Simulation summary

With DFT-PBEsol, we obtain for IrNiSi (F-43m) a heat of formation of -0.55 eV atom⁻¹. Calculations on a neutral Sb monovacancy (V_Sb) (site 2 of 5) in monoclinic In5GaPSb5 (Cm, monoclinic) (36-atom supercell) with hybrid DFT (HSE06) yield a calculated widest gap in the density of states around EF of 0.474 eV and a calculated occupied-unoccupied gap of 0.000 eV. With r2SCAN+D3(BJ)-ATM, we obtain for Se incorporated on the Cl sublattice (Se_Cl) (12-fold site) in hexagonal Ba2SrCl6 (P-62m, hexagonal) (site fraction 1/36) a total magnetization of the cell of 1 μ_B and a largest atomic spin magnetic moment of 0.726 μ_B. Calculations on triclinic Re2SSe2Te (P-1, triclinic) with r2SCAN+D3(BJ) yield a volume of 21.5 Å³ per atom. With RS-DDH, we obtain for tetragonal Th3ZrN4I4 (I4mm, tetragonal) a calculated energy band gap of 3.37 eV. Calculations on HfTi4C2N3 (C2/m) with r2SCAN+SOC yield a DOS near EF (about ±0.2 eV) of 0.320 states/eV per atom. Measurements on BaMoO4 (I41/a) find an optical gap of 4.43 eV (at an unstated temperature, by optical absorption, on a single crystal). Calculations on W incorporated on the Mo sublattice (W_Mo) in scheelite-type barium molybdate(VI) (site fraction 1/4) with DFT-PBEsol yield a calculated widest gap in the density of states around EF of 4.092 eV and a calculated occupied-unoccupied gap of 4.092 eV. Calculations on orthorhombic RuCo2Ni (Pmm2, orthorhombic) with DFT-PBEsol yield an a of 2.514 angstrom, a b lattice parameter of 4.050 angstrom and a cell length c of 4.399 angstrom. Calculations on the hexagonal Co5Ni(10-10) surface (P-62m, hexagonal) (7.4 Å slab) with DFT-PBEsol yield a γ_surf of 3.06 J m⁻². With DFT (LDA), we obtain for the neutral H interstitial (H_i) in rhombohedral KLaIn2Cl6 (R3, rhombohedral) (30-atom supercell) a total magnetization of the cell of 1 μ_B and a largest atomic spin magnetic moment of 0.215 μ_B. Calculations on the tetragonal Hg2ZnSTe2(100) surface (I-4m2, tetragonal) (10.9 Å slab) with mBEEF yield an ionization energy of 5.36 eV. Calculations on orthorhombic HfSn2GeO8 (Immm, orthorhombic) with DFT (r2SCAN) yield a heat of formation of -2.33 eV atom⁻¹. With DFT (r2SCAN), we obtain for orthorhombic FrCuO2 (Cmcm, orthorhombic) a heat of formation of -1.10 eV atom⁻¹. Calculations on the neutral Ar interstitial (Ar_i) in tetragonal MgZr2Al (P4/mmm, tetragonal) (36-atom supercell) with DFT (r2SCAN) yield a DOS near EF (about ±0.4 eV) of 0.704 states/eV per atom. With hybrid DFT (HSE06), we obtain for Re incorporated on the Si sublattice (Re_Si) (4-fold site) in hexagonal BaSi4O9 (P-6c2, hexagonal) (site fraction 1/8) a calculated widest gap in the density of states around EF of 2.543 eV, a calculated occupied-unoccupied gap of 2.543 eV, a total magnetization of the cell of 1 μ_B and a largest atomic spin magnetic moment of 0.517 μ_B. With rVV10, we obtain for a 2D sheet of monoclinic ZrSn2S2Se4 (Cm, monoclinic) (1-layer slab) a calculated energy band gap of 0.27 eV.